Simulation summary

| Crystal | Space group | Case | Method | Remark | Result | measured |
|---|---|---|---|---|---|---|
| strontium nitride bromide | R-3m, rhombohedral | - | PET-OMAD-S (machine-learned potential) | - | compression modulus 48 GPa | - |
| NaZnAs | P4/nmm, tetragonal | - | DFT-PBEsol | - | volumetric mass density 4.529 g/cm³; average nearest-neighbor distance 2.727 Å; a 4.120 Å; unit-cell edge length c 7.055 Å; ⟨d_NN⟩ (Zn site, 4-fold coordination) 2.569 Å | a = 4.176 Å |
| NiRhAl2 | P4/mmm, tetragonal | - | MACE-MPA-0 (machine-learned potential) | without LO-TO splitting | maximum zone-center phonon frequency (no LO-TO splitting) 333 cm^-1 | - |
| wurtzite gallium nitride | P6_3mc, hexagonal | -2.25% biaxial strain in the (0001) plane | DFT-PBEsol | - | Debye temperature from elastic constants 616.8 K | unstrained GaN (P63mc): Debye temperature = 600 K (298 K) |
| HfZr2AlN4 | I-4m2, tetragonal | - | SevenNet-l3i5 (machine-learned potential) | - | lowest optical phonon frequency at Γ (imaginary shown as negative) -85.91 cm^-1 | - |
| hcp magnesium | P6_3/mmc, hexagonal | - | DFT-PBEsol | doubtful | mean Fermi velocity ⟨v_F⟩ 10.37 10⁵ m/s | - |
| layered α-lithium aluminate | - | - | MS2 | - | atomic volume 8 Å³ per atom | LiAlO2 (P41212): volume = 10.43 Å³/atom (345 K, diffraction) |
| zinc-blende CdTe | F-43m | -2% uniaxial strain along [111] | DFT-PBE | - | conduction-band effective mass 0.06 m0 | unstrained CdTe (F-43m): electron mass = 0.11 m_e (298 K) |
| AlB2N2P | P3m1, trigonal | +1.5% biaxial strain in the (0001) plane | DFT-PBEsol | without LO-TO splitting | maximum zone-center phonon frequency (no LO-TO splitting) 1039 cm^-1 | - |
| FeB-type titanium monosilicide | - | - | DFT-PBE | - | calculated bandgap 0.0 eV | band gap = 0 eV (metallic, no gap) |
| MgO | Fm-3m | - | DFT-PBE | without LO-TO splitting | maximum zone-center phonon frequency (no LO-TO splitting) 368 cm^-1 | highest zone-centre phonon = 396.5 cm⁻¹ (rocksalt, single crystal, 295 K, infrared reflectance) |
| ordered LaSb0.25P0.75 | Pm-3m, cubic | - | DFT-PBEsol | - | shear sound speed (polycrystalline) 2.706 km s⁻¹; Debye temperature from elastic constants 293.1 K | - |